First-principles data

tetragonal Nb4N5 (I4/m) by r²SCAN → bulk modulus B 290 GPa
Re2N (P63/mmc) by PBEsol → bulk modulus B 425 GPa; vs experimental value: bulk modulus = 401 GPa (powder, experimental bulk modulus from cited work)
L12 Pt3Zn (Pm-3m) by r²SCAN → bulk modulus B 236 GPa
tetragonal MgCdSe2 (P-4m2) by r²SCAN → bulk modulus B 50 GPa
rhombohedral aluminium carbide (R-3m) by r²SCAN+rVV10 → bulk modulus B 173 GPa; vs experimental value: bulk modulus = 233 GPa
hexagonal BaNbS3 (P63/mmc) by PBEsol → bulk modulus B 57 GPa
tetragonal Zr4Fe4Si7 (I4/mmm) by r²SCAN → bulk modulus B 158 GPa
Zn4Cr3Sb(P2O7)4 (P1) by r²SCAN+U → bulk modulus B 77 GPa
tetragonal neodymium oxide chloride (P4/nmm) by r²SCAN+rVV10 → bulk modulus B 89 GPa
Nb8W2Mo (C2/m) by r²SCAN → bulk modulus B 203 GPa
Hf3SnO8 (P2) by r²SCAN+rVV10 → bulk modulus B 187 GPa
hexagonal Sc2SnO (P63/mmc) by r²SCAN+rVV10 → bulk modulus B 116 GPa
SnGe3Te4 (R3m) by r²SCAN+rVV10 → bulk modulus B 34 GPa; vs experimental value: SnGe3Te4 (alloy, R3m): bulk modulus = 34 GPa (resonant ultrasound spectroscopy at room temperature)
trigonal ScAl2Ge2 (P-3m1) by r²SCAN → bulk modulus B 81 GPa
SrCuSn2 (Cmcm) by r²SCAN → bulk modulus B 55 GPa
Sr2NiCu (P63/mmc) by r²SCAN+rVV10 → bulk modulus B 28 GPa
rhombohedral SrMgFe2Ti2(PO4)6 (R3) by r²SCAN+U → bulk modulus B 114 GPa
1T-hafnium(IV) telluride (P-3m1) by r²SCAN+rVV10 → bulk modulus B 28 GPa
monoclinic Na3GdI6 (P21/c) by r²SCAN+rVV10 → bulk modulus B 17 GPa
Cs15NaTa8I48 (Cm) by r²SCAN+rVV10 → bulk modulus B 14 GPa
A-site-ordered spinel LiInCr4S8 by r²SCAN+U → bulk modulus B 77 GPa
Rb2HfSe3 (C2/c) by r²SCAN+rVV10 → bulk modulus B 24 GPa
tetragonal YRuSi (P4/nmm) by r²SCAN → bulk modulus B 111 GPa
orthorhombic La2Zn5Al (Amm2) by r²SCAN → bulk modulus B 68 GPa
triclinic I3Br (P-1) by r²SCAN+rVV10 → bulk modulus B 10 GPa
orthorhombic rubidium metavanadate (Pbcm) by r²SCAN → bulk modulus B 29 GPa; vs experimental value: bulk modulus = 42.9 GPa (single crystal, isothermal, linear P-V fit, single-crystal XRD)
tetragonal CaPt3Ge (P4mm) by r²SCAN → bulk modulus B 138 GPa
6H-barium ruthenium trioxide by r²SCAN → bulk modulus B 146 GPa
tetragonal Ca2Au2Bi (P4/mbm) by r²SCAN+rVV10 → bulk modulus B 59 GPa
BaYMg17 (R3m) by r²SCAN → bulk modulus B 37 GPa
cubic VFe (Fd-3m) by r²SCAN → bulk modulus B 162 GPa; vs experimental value: VFe (Pm-3m): bulk modulus = 176 GPa (ultrasonic pulse-echo)
CoPt5 (Cmmm) by r²SCAN → bulk modulus B 250 GPa